First-principles data

Calculations on brucite Mg(OH)2 in P-3m1 with DFT (r2SCAN) yield an isotropic shear modulus of 41.6 GPa, an isotropic Young's modulus of 99.4 GPa, an isotropic Poisson's ratio of 0.194, an elastic constant C11 of 171 GPa, an elastic constant C12 of 48.4 GPa and an elastic constant C13 of 13.2 GPa. In experiments on Mg(OH)2 (P-3m1), the shear modulus is 33.4 GPa (Brillouin elastic constants), the C11 is 156.7 GPa (brucite, trigonal, single crystal, 300 K, Brillouin scattering), the C12 is 44.4 GPa (brucite (CdI2-type, trigonal), single crystal, 300 K, Brillouin spectroscopy) and the C13 is 12 GPa (brucite, trigonal, single crystal, 300 K, Brillouin scattering).

With vdW-DF-cx, we obtain for KGaSnSe4 in I222 a lattice constant a of 6.442 Å, a lattice constant b of 8.110 Å and a lattice constant c of 8.115 Å.

With revPBE, we obtain for K4Nb2S11 in Pca21 an energy of formation of -0.89 eV/atom.

With r2SCAN+D4, we obtain for B1 rubidium chloride (remark: without LO-TO splitting) a top optical phonon of 121 cm-1. In the lab, RbCl (Fm-3m) shows a highest zone-centre phonon of 118 cm⁻¹ (film, far-infrared transmission).

With AM05, we obtain for SmScO3 in Pnma a volume of 12.5 Å³/atom. In the lab, SmScO3 (Pnma) shows a volume of 12.70 Å³/atom (diffraction).

Calculations on double perovskite cesium sodium iron chloride in Fm-3m with revPBE+D3 yield an energy of formation of -1.68 eV/atom.

With RPBE, we obtain for gamma titanium monoaluminide an isotropic shear modulus of 68.0 GPa, an isotropic Young's modulus of 169 GPa, an isotropic Poisson's ratio of 0.241, an elastic constant C11 of 193 GPa, an elastic constant C12 of 55.3 GPa and an elastic constant C13 of 79.0 GPa. In the lab, TiAl (γ, P4/mmm) shows a shear modulus of 75.7 GPa (298 K), a Young's modulus of 175 GPa and a Poisson's ratio of 0.238.

With HSEsol, we obtain for 3C-carborundum a Debye temperature of 1190 K. In the lab, it shows a Debye temperature of 1200 K (3C, quoted as acoustic-phonon Debye temperature, approximate).